Calculated properties

With r2SCAN meta-GGA, we obtain for YHg (Pm-3m) a room-temperature resistivity of 32.1 μΩ cm.
Calculations on SrSb$_3$O$_7$ (Pnma, #62) with r2SCAN meta-GGA yield a spin polarization of the current (negative for minority spin) of 0.00 %, an ω$_p$,min over all directions of 0.28 eV, a plasma frequency maximized over polarization directions of 0.51 eV, a ρλ product of 428.2 10⁻¹⁶ Ω m², a resistivity × electron MFP, best axis of 308.0 10⁻¹⁶ Ω m² and a resistivity–mean free path product along the least favorable axis of 662.9 10⁻¹⁶ Ω m².
With r2SCAN meta-GGA, we obtain for Zr$_3$Al$_3$N (Fd-3m, #227) a computed band gap of 0.00 eV.
With r2SCAN meta-GGA, we obtain for Zr$_3$S (P4$_2$/n, #86) an atomic volume of 19.3 Å³/atom.
With r2SCAN meta-GGA, we obtain for Ca$_3$NbO$_6$ (Cmc2$_1$, #36) a wavenumber of the lowest optical phonon at the Γ point of 82 cm-1.
With r²SCAN+rVV10, we obtain for Bi$_3$Se$_2$S (P-3m1, #164) an E$_{form}$ of -0.34 eV per atom.
With r²SCAN+rVV10, we obtain for the In$_3$Se$_2$ (0001) surface (R-3m, #166) an E$_{vac}$ − E$_F$ of 5.30 eV.
Calculations on Fe$_7$Ni (Im-3m, #229) with r2SCAN meta-GGA yield a largest site-resolved magnetic moment of 2.88 Bohr magnetons, a magnetic polarization J of 2.48 T, a magnitude of the spin polarization at the Fermi level of 14 % and an energy of the lowest non-ferromagnetic order relative to the ferromagnetic state of 169 meV per magnetic atom.
With r²SCAN+rVV10, we obtain for Ag2HgSnSe4 (Pmn21) an E$_{form}$ of -0.26 eV per atom.
With strained cells' stresses (r²SCAN+rVV10), we obtain for hexagonal GaTe (P63/mmc) a longitudinal modulus M passed to AMSET of 49 GPa.
Calculations on Mg6TiO8 (Fm-3m) with HSE06 hybrid DFT yield a BTE-calculated κ$_{latt}$ in the direction of easiest heat flow at room temperature (DFT-HSE06) of 11.57 W m⁻¹ K⁻¹.
Calculations on La$_3$Zn$_3$Ge$_2$SbO$_{14}$ (P3, #143) with r2SCAN meta-GGA yield a computed minimum direct band gap of 3.62 eV.
Calculations on SrBiO2Cl (Cmcm) with HSE06 hybrid DFT yield a HSE06 maximum zone-center phonon frequency without the non-analytical term correction of 585 cm-1, a Raman scattering efficiency of the strongest peak above 50 cm⁻¹ (HSE06) of 137.3 10⁻⁹ per cm and steradian, a total Raman scattering efficiency above 50 cm⁻¹ (HSE06, LO modes excluded) of 557.4 10⁻⁹ per cm and steradian and a strongest-peak-to-total Raman area ratio A$_{peak}$/A$_{total}$ (HSE06) of 25 %.
With r2SCAN meta-GGA, we obtain for TiTaSi$_4$ (Amm2, #38) an atomic volume of 14.4 Å³/atom.
Calculations on the SrV$_2$O$_5$ (021) surface (Pmmn, #59) with r2SCAN meta-GGA yield an E$_{surf}$ of 0.85 J m⁻².
With the Bethe-Salpeter equation for an X-ray absorption spectrum (on r²SCAN's bands), we obtain for Zr$_3$GeO$_8$ (I-42m, #121) (remark: at one of O's 2 sites) a BSE absorption cross-section at the first O K-edge peak of 1.45 Mb.
With HSE06 hybrid DFT, we obtain for Rb$_4$SnS$_4$ (P-43n, #218) a computed minimum direct band gap of 3.59 eV, a computed band gap with SOC of 3.58 eV, a D$_{calc}$ of 3.12 g/cm3 and a ΔE vs. competing phases of -43 meV atom⁻¹.
With phonons alone in r²SCAN, at 300 K, we obtain for TiNbB$_2$ (Amm2, #38) a mean free path of conduction electrons at room temperature with the r2SCAN meta-GGA of 8.8 nm.
With r2SCAN meta-GGA, we obtain for Mg$_3$Hg$_2$Se$_5$ (C2, #5) a D$_{calc}$ of 5.25 g/cm3, a ΔE vs. competing phases of 15 meV atom⁻¹ and a cohesive energy E$_c$ of 2.84 eV per atom.
With Boltzmann equation in the hybrid HSE06, with Si's mass set to 72.6, we obtain for stillwellite-type LaSiBO$_5$ (P3$_1$, #144) (temperature: 300, mass of: Si, mass: 72.6) an orientationally averaged κ$_{ph}$ at room temperature from the BTE with HSE06 force constants and an artificial mass for one element of 4.21 W m⁻¹ K⁻¹, a lattice thermal conductivity along the most conductive direction at room temperature from the Boltzmann transport equation (HSE06, atomic mass of one element changed) of 5.71 W m⁻¹ K⁻¹, a smallest principal value of the HSE06 BTE lattice thermal conductivity tensor at room temperature with the mass of one element artificially altered of 3.46 W m⁻¹ K⁻¹, a lattice thermal conductivity anisotropy ratio κ$_{max}$/κ$_{min}$ at room temperature (BTE, HSE06, one element's mass changed) of 1.65, an average isotopically pure lattice thermal conductivity at room temperature (BTE, HSE06, atomic mass of one element changed) of 4.24 W m⁻¹ K⁻¹ and a phonon ⟨Γ/ω⟩ at room temperature (HSE06, BTE, modified mass for one element) of 1.47 %.
Calculations on Th$_6$Sn$_2$As (P-62m, #189) with r2SCAN meta-GGA yield a net spin moment of 0.00 μ_B/atom.
With HSE06 hybrid DFT, we obtain for Rb$_2$AgVS$_4$ (Fddd, #70) a computed minimum direct band gap of 2.50 eV.
Calculations on Ti$_4$As$_3$ (I-43d, #220) with G₀W₀@r²SCAN yield a G0W0 quasiparticle lifetime of electrons 2 eV above the Fermi level of 2.9 fs, a G0W0 electron inelastic mean free path at 2 eV of 0.4 nm, a G0W0 electron inelastic mean free path at 5 eV of 0.35 nm, a G0W0 hole lifetime at 2 eV of 5.2 fs and a G0W0 hole inelastic mean free path at 2 eV of 1.7 nm.
Calculations on Mo$_2$Co$_3$Si (P6$_3$/mmc, #194) with r²SCAN+rVV10, from the optical spectrum yield an intraband plasma frequency of 2.97 eV.
Calculations on KReO$_4$ (I4$_1$/a, #88) with r2SCAN meta-GGA yield a K$_0$ of 25 GPa. As measured, it has a bulk modulus of 18 GPa.
Calculations on B2 YSb with r2SCAN meta-GGA yield an atomic volume of 27.5 Å³/atom. When YSb (Fm-3m) is measured, the volume is 29.28 Å³/atom (diffraction).
With r²SCANh, we obtain for Mg$_2$Si$_2$Sb$_3$P (C2, #5) (remark: without LO-TO splitting) a highest phonon wavenumber at q = 0 (without LO–TO splitting) of 440 cm-1.
With r2SCAN meta-GGA, we obtain for Zn$_2$BeO$_3$ (Imm2, #44) an atomic volume of 9.9 Å³/atom.
Calculations on Sr$_3$Bi$_2$Te$_2$S$_4$ (R-3m, #166) with HSE06 hybrid DFT yield a computed band gap of 1.56 eV.
With the free ion's multiplets, we obtain for PrSbTe (P4/nmm, #129) a theoretical free-ion effective moment per f ion at room temperature of 3.6 Bohr magnetons.
With r2SCAN meta-GGA, we obtain for the stannite-type CuZn$_2$GaS$_4$ (001) surface an E$_{surf}$ of 0.77 J m⁻².
With r²SCAN+rVV10, we obtain for Co$_2$SbTe$_2$ (P6$_3$/mmc, #194) a computed band gap of 0.00 eV.